Simulation summary

Q: What does HSE06 give for ZnTi<sub>2</sub> [P6<sub>3</sub>/mmc, #194] (remark: doubtful: a missing or small moment may come from starting with too little spin, or none; without LO-TO splitting)?
A: The highest-frequency Γ mode without LO–TO splitting is 270 cm^-1.

Q: What does r²SCAN+rVV10 give for Sr4S3O [C2/m]?
A: The hole effective mass (harmonic mean over directions) is 0.559 m₀.

Q: What does PBEsol give for Zr<sub>3</sub>GeO<sub>8</sub> [I-42m, #121] (+1% biaxial strain in the (110) plane)?
A: The V/N is 11.0 Å³ per atom.
As measured, unstrained Zr3GeO8 (I-42m) has a volume of 10.91 Å³/atom (diffraction).

Task: estimate the r²SCAN result for GaAl3Sb4 [Amm2] (remark: doubtful).
Answer: average lattice thermal conductivity at 300 K 41.54 W m⁻¹ K⁻¹ and average lattice thermal conductivity of the isotopically pure crystal at 300 K 42.56 W m⁻¹ K⁻¹

Q: What does MACE-MPA-0 (machine-learned potential) give for InSc<sub>2</sub>YN<sub>4</sub> [P4/mmm, #123] (+2% biaxial strain in the (001) plane)?
A: The softest optical mode frequency at q = 0 (negative if unstable) is -128.2 cm^-1.

Q: What does LDA give for Zr8SnGe3 [I4mm] (remark: doubtful: it includes the strain energy of another functional's geometry)?
A: The ΔE<sub>f</sub> is -0.66 eV per atom.

Q: What does HISS give for SiO<sub>2</sub> [Ibam, #72] (-3.6% biaxial strain in the (010) plane, other dimensions held)?
A: The calculated band gap is 8.93 eV.
Measurements on unstrained SiO2 (amorphous, fused silica) find a band gap of 9.0 eV (298 K).

Q: What does HSE06 give for ZrCuP<sub>2</sub> [P4/nmm, #129] (remark: doubtful: the average over energy may be far from the value at the Fermi level itself, and can even change the other way)?
A: The electronic density of states near the Fermi level (within about 0.2 eV) is 0.262 states/eV per atom.

Task: estimate the PBEsol result for CdLiNaO<sub>2</sub> [P3m1, #156] (+3% biaxial strain in the (11-20) plane, other dimensions held) (remark: doubtful).
Answer: ε<sub>s</sub> 12.6

Task: estimate the r²SCAN+D4 result for Au<sub>4</sub>K<sub>2</sub>Rb<sub>4</sub>BrCl [Imm2, #44].
Answer: ε<sub>∞</sub> (isotropic average) 4.412 and long-wavelength index of refraction (isotropic average) 2.100

Task: estimate the PET-OMat-S+D3(BJ) (machine-learned potential) result for Bi<sub>4</sub>Rh<sub>4</sub>SeS<sub>3</sub> [R3, #146].
Answer: modulus of rigidity (Hill average) 57.20 GPa, Young's modulus (Voigt–Reuss–Hill average) 148.0 GPa, largest normal-mode wavenumber at the simulation cell's Brillouin-zone center 301.4 cm^-1, RhBiSe–RhBiS mixing energy (P213 endmembers as reference) 7.150 meV per atom, ν<sub>H</sub> 0.294 and speed of sound (longitudinal, polycrystalline) 4.429 km s⁻¹

Task: estimate the r²SCAN+D3(BJ) result for HfTeSe [C2/m, #12] (at 4 GPa).
Answer: V/N 25.5 Å³ per atom